{"formula": "rhombohedral CrBr₃", "xc": "rVV10", "m_spin(Cr) [μB]": 2.77, "measured": "ordered moment 2.74 μB (for Cr, extrapolated to 0 K, by neutron diffraction, on a powder)"}
{"formula": "α-Cr", "xc": "PBE0", "m_spin(Cr) [μB]": 3.18, "measured": "ordered moment 0.6 μB (for Cr, bulk)"}
{"formula": "Ba₃Cr₂O₈", "sg": "R3̄m", "xc": "GGA-PBE", "m_spin(Cr) [μB]": 0.72}
{"formula": "monoclinic CrS", "xc": "AM05", "m_spin(Cr) [μB]": 1.73, "measured": "ordered moment 3.4 μB (monoclinic, for Cr, neutron diffraction)"}